First-principles data

## Pb2TiGeO6 (I4mm)
HSE06 results
volume: 13 Å³ per atom

## Cd3 Cs4 (P63/m, No. 176)
r2SCAN results
volume: 72 Å³ per atom

## Ge1 Mg1 O3 (C2/m, No. 12)
r2SCAN results
energy of formation: -2.3 eV per atom
observed: Ge1 Mg1 O3 (phase not stated): formation enthalpy = -1208.3 kJ/mol (298 K)

## Bi1 La1 Nb2 O8 (C2, No. 5)
r2SCAN results
energy of formation: -2.8 eV per atom

## Mo1 S6 Sn1 Ta2 (P-6m2, No. 187), wavelength: 633, thickness: 10
r2SCAN results
yellowness b*: -10
chroma C*: 10
share of sunlight that a flat surface absorbs: 60 %
transmittance of daylight through a film 10 nm thick: 51 %
width of the hyperbolic range of photon energy: 0.25 eV
contrast of the reflectance between polarisations at 633 nm: 4 points

## Bi2 I1 In1 S4 (C2/m, No. 12)
r2SCAN+rVV10 results
density: 6.18 g/cm³
energy above competing phases: 13 meV/atom
cohesive energy: 3.25 eV/atom

## H1 O3 Rb1 Te1 (P1, No. 1)
PBE0 results
calculated least direct gap: 5.73 eV
density: 3.72 g/cm³

## C1 Nb2 (P-3m1, No. 164)
r2SCAN+rVV10 results
highest plasma frequency of any direction: 3.29 eV
difference between the highest and the lowest plasma frequency: 0.27 eV

## F6 Pt1 Ra1 (R-3, No. 148)
r2SCAN results
density: 7.39 g/cm³
energy above competing phases: -229 meV/atom
cohesive energy: 4.21 eV/atom

## Na2 Ni1 P2 (Cmcm, No. 63)
r2SCAN results
volume: 19 Å³ per atom

## BaCN2 (Pnma)
r2SCAN+rVV10 results
volume: 19 Å³ per atom

## Cl2 Nb1 O1 (C2, No. 5), gap: HSE06, wavelength: 468, thickness: 500
r2SCAN+rVV10 with independent particles and HSE06's gap, at long wavelengths results
long-wave refractive index by independent particles: 2.27
long-wave birefringence by independent particles: 0.483

## Mn1 Ni1 O6 Tl2 (R3, No. 146)
HSE06 results
calculated least direct gap: 2.43 eV
density: 9.25 g/cm³

## SbTeCl (P3m1)
r2SCAN+rVV10 with independent particles and HSE06's gap, where absorption reaches 1 per μm results
photon energy at which absorption reaches 1 per μm: 1.92 eV

## Hg1 Sr1 (Pm-3m, No. 221)
r2SCAN, for the best-conducting or the mean polarisation results
energy of the lowest plasmon for the best-conducting or the mean polarisation: 3.96 eV

## Br1 Mo1 Te4 (P-1, No. 2)
rev-vdW-DF2 results
density: 6.28 g/cm³
energy above competing phases: -5 meV/atom

## 4H-PbI2
r2SCAN, of the electrons alone results
birefringence: 0.310
refractive index: 2.366
observed: PbI2 (P-3m1): refractive index = 2.7

## Sm2 Te3 (Pnma, No. 62)
r2SCAN results
remark: 4f levels left out
calculated band gap: 0.2 eV
observed: band gap = 0.7 eV

## F3 H2 N1 Zn2 (Pc, No. 7)
DD-r2SCANH with spin-orbit coupling results
calculated band gap: 7.6 eV

## Al7 Be2 C1 (P-3m1, No. 164)
r2SCAN results
volume: 14 Å³ per atom

## Ag3 K1 Se4 Ti1 (P-43m, No. 215)
r2SCAN+rVV10 results
net moment: 0.0 μB per atom

## Be1 Ir1 Zr1 (Pnma, No. 62)
r2SCAN, for the best-conducting or the mean polarisation results
energy of the lowest plasmon for the best-conducting or the mean polarisation: 21.58 eV

## Ac1 C4 La1 (C2/m, No. 12)
r2SCAN results
net moment: 0.0 μB per atom

## CoTeCl (C2/m)
r2SCAN+rVV10 results
mean electron mass: 0.84 electron masses

## monoclinic Ba2BiTaO6
r2SCAN results
mean electron mass: 0.55 electron masses

## B1 S1 (Pnnm, No. 58)
r2SCAN+rVV10 results
net moment: 0.0 μB per atom

## NaSrTi2VSiO10 (C2)
r2SCAN results
electronic permittivity: 4.31
lowest optical vibration at Γ: 68 cm⁻¹
highest vibration at Γ, with the longitudinal shift: 977 cm⁻¹
mean frequency of the polar vibrations: 162 cm⁻¹

## rock-salt GeS
r2SCAN+rVV10 results
net moment: 0.0 μB per atom

## Ca1 N2 Sn1 (R-3m, No. 166)
r2SCAN+rVV10, averaged at 300 K results
mean hole mass: 0.78 mₑ

## SrRuH8 (P21/m)
r2SCAN+rVV10 results
volume: 9 Å³ per atom

## CaMgCd (Pnma)
r2SCAN results
share of sunlight that a flat surface absorbs: 23 %
plasmonic quality −ε1/ε2 at 350 nm: 1.22
reflectance at 350 nm: 59 %
transmittance of daylight through a film 10 nm thick: 40 %
contrast of the reflectance between polarisations at 350 nm: 17 points

## half-Heusler TiNiSn
r2SCAN results
density: 7.27 g/cm³
energy above competing phases: -144 meV/atom
cohesive energy: 4.78 eV/atom
observed: density = 7.14 g/cm³ (AgAsMg type, powder, X-ray density)